Simulation summary

1. Hg2SnSiAs4 (space group I-4): DFT-LDA calculated Eg 0.00 eV
2. In2S3 (space group R-3c), -3% biaxial strain in the (11-20) plane, other dimensions held: MACE-MPA-0 (machine-learned potential) strain energy Es 23.16 meV per atom, mean in-plane stress (negative in compression) -5.889 GPa
3. ScRhGa5 (space group P4/mmm): GGA-PBEsol stiffness matrix element C33 177.9 GPa, stiffness matrix element C44 49.04 GPa, polycrystalline Poisson's ratio ν (Hill average) 0.306, longitudinal sound velocity vl (polycrystalline) 4.818 km s⁻¹, speed of sound (shear waves, polycrystal) 2.546 km s⁻¹, Debye temperature from elastic constants 332.6 K
4. Sc3SiO (space group Pm-3m, cubic): r²SCAN a 4.302 Å, density 3.732 g/cm^3, mean NN distance 2.329 Å, average distance between Si and its 12 nearest neighbours 3.042 Å
5. AuScGe (space group F-43m, cubic), -1.6% uniaxial strain parallel to [111]: r²SCAN volume per atom 20.1 A^3/atom [experiment: unstrained AuScGe (P63mc): volume = 18.34 Å³/atom (diffraction)]
6. Ba2N2Te (space group C2/m): GGA-PBEsol Debye temperature from elastic constants 221.1 K
7. Rb2Cs2OIBr (space group I4mm, tetragonal): GGA-PBEsol B0 11 GPa
8. SnBa3S4O (space group R3m, rhombohedral): HSE volume per atom 30.5 A^3/atom
9. Pt9NiMn2 (space group P-3m1, trigonal): r²SCAN D(E) averaged from about 0.4 eV below to about 0.4 eV above EF 0.807 states/eV per atom, spin polarisation near the Fermi level -8.97 %, largest atomic spin magnetic moment 4.128 μ_B, E_mix (ref. MnPt3 and NiPt3, both Pm-3m) 9.542 meV per atom
10. Sc3Al (space group I4/mmm): r²SCAN bulk resistivity × MFP, basal plane 26.22 10⁻¹⁶ Ω m², ρ0λ along c 27.26 10⁻¹⁶ Ω m²
11. PtRb2Se2 (space group Immm, orthorhombic), +2.4% biaxial strain parallel to (100): GGA-PBEsol strain energy Es 5.410 meV per atom, mean in-plane stress (negative in compression) 1.211 GPa
12. InB5P6 (space group R3, rhombohedral): revM11 calculated lowest direct bandgap 6.556 eV
13. Pt6VTiSc4 (space group C2/m, monoclinic): r²SCAN magnetization M 0.25 μB per atom
14. Al5Ga2As5Sb2 (space group R3m, rhombohedral): GGA-PBEsol GH 36.79 GPa, VRH Young's modulus 92.95 GPa, stiffness matrix element C11 121.4 GPa, stiffness matrix element C12 41.13 GPa, stiffness matrix element C13 33.63 GPa
15. Sn7Pd5 (space group I4mm, tetragonal), -4.5% uniaxial strain parallel to [100]: GGA-PBEsol frequency of the lowest Γ-point optical mode (negative values denote imaginary frequencies) 53.72 cm⁻¹
16. ZrHfLa2N2O4 (space group C2, monoclinic): rev-vdW-DF2 calculated Eg 2.35 eV
17. TaWMo2C4 (space group P3m1): AM05 calculated Eg 0.00 eV
18. Mn3V6Ti2Hf (space group Immm, orthorhombic): HSE formation energy 0.25 eV per atom
19. MoNbGe2 (space group Imm2, orthorhombic): PET-OMat-S (machine-learned potential) frequency of the lowest Γ-point optical mode (negative values denote imaginary frequencies) 110.0 cm⁻¹
20. Hf4Zr (space group I4/m): SevenNet-l3i5 (machine-learned potential) GH 23.89 GPa, VRH Young's modulus 66.57 GPa, stiffness matrix element C11 135.0 GPa, stiffness matrix element C12 88.61 GPa, stiffness matrix element C13 88.52 GPa, stiffness matrix element C33 134.9 GPa
21. ZnMnCl2 (space group C2/m, monoclinic): GGA-PBEsol GH 6.04 GPa, VRH Young's modulus 15.25 GPa, highest Γ-point phonon frequency of the simulation cell 259.7 cm⁻¹, largest atomic spin magnetic moment 4.365 μ_B, polycrystalline Poisson's ratio ν (Hill average) 0.262, longitudinal sound velocity vl (polycrystalline) 2.391 km s⁻¹
22. HfSr2S4 (space group Pbam, orthorhombic), -0.5% uniaxial strain parallel to [010]: HSE calculated lowest direct bandgap 2.407 eV
23. GaRu5 (space group Cmmm, orthorhombic), in the Fe5Ga lattice: MACE-MPA-0 (machine-learned potential) frequency of the lowest Γ-point optical mode (negative values denote imaginary frequencies) 78.81 cm⁻¹
24. AlGa3PAs3 (space group Amm2, orthorhombic), -0.75% biaxial strain parallel to (001): r²SCAN strain energy Es 1.021 meV per atom, mean in-plane stress (negative in compression) -0.994 GPa